Simulation summary

δ-TaN (Fm-3m) by revPBE -> incompressibility 321 GPa; vs measured: TaN (phase not stated): bulk modulus 288 GPa
ScBa$_2$BiO$_6$ (P4/mmm, no. 123) by MACE-MPA-0 (machine-learned potential) -> incompressibility 107 GPa
CuAu-ordered In$_{0.5}$Ga$_{0.5}$Sb by LDA -> incompressibility 51 GPa
C15 CaAl$_2$ (Fd$\bar{3}$m, no. 227) by PBEsol+D3(BJ) -> incompressibility 65 GPa; vs measured: bulk modulus 47 GPa
metallic rhodium (Fm$\bar{3}$m, no. 225) by GFN1-xTB (tight binding) -> incompressibility 194 GPa; vs measured: bulk modulus 270.4 GPa (298 K, isothermal)
Ba4HfSn3O12 (Im-3m) by SevenNet-0 (machine-learned potential) -> incompressibility 143 GPa
Zr$_2$OsCo$_3$ (R$\bar{3}$m, no. 166) by MACE-MPA-0 (machine-learned potential) -> incompressibility 189 GPa
Al5P3As2 (R3m) by GFN1-xTB (tight binding) -> incompressibility 69 GPa
hafnium(IV) selenide (Pa$\bar{3}$, no. 205) by PBE+D3(BJ) -> incompressibility 91 GPa
Pb$_2$SnHfO$_6$ (P4/mmm, no. 123) by MACE-MPA-0 (machine-learned potential) -> incompressibility 158 GPa
SrCd2Ag (P4/mmm) by PET-OMat-S (machine-learned potential) -> incompressibility 30 GPa
Nb$_3$AlC$_2$N$_2$ (Cm, no. 8) by PET-OMat-S (machine-learned potential) -> incompressibility 245 GPa
NaAgSe (P4/nmm, no. 129) by r2SCAN+rVV10 -> incompressibility 43 GPa
Ti$_3$MoN$_2$ (C222, no. 21) by PET-OMat-S (machine-learned potential) -> incompressibility 185 GPa
wurtzite beryllium telluride by MACE-MPA-0 (machine-learned potential) -> incompressibility 62 GPa; vs measured: BeTe (F-43m): bulk modulus 66.8 GPa
Zn2AsBr (R3m) by LDA -> incompressibility 44 GPa
VTaNbO$_6$ (C2/m, no. 12) by SevenNet-0 (machine-learned potential) -> incompressibility 166 GPa
ZrGeTe (P4/nmm, no. 129) by PBE -> incompressibility 39 GPa
cubic perovskite NiAgF$_3$ by MACE-MPA-0 (machine-learned potential) -> incompressibility 97 GPa
SnBi2Sb2Te7 (P-3m1) by PET-OMat-S+D3(BJ) (machine-learned potential) -> incompressibility 35 GPa
CrMnS$_2$ (Imm2, no. 44) by MACE-MPA-0 (machine-learned potential) -> incompressibility 44 GPa
Sc2Ga2SiO8 (C2/m) by SevenNet-0 (machine-learned potential) -> incompressibility 158 GPa
Al$_3$AsSb$_2$ (Imm2, no. 44) by PET-OMAD-S (machine-learned potential) -> incompressibility 56 GPa
cubic cadmium(II) selenide (F$\bar{4}$3m, no. 216) by Stillinger-Weber (force field) -> incompressibility 54 GPa; vs measured: CdSe (P63mc): bulk modulus 53.4 GPa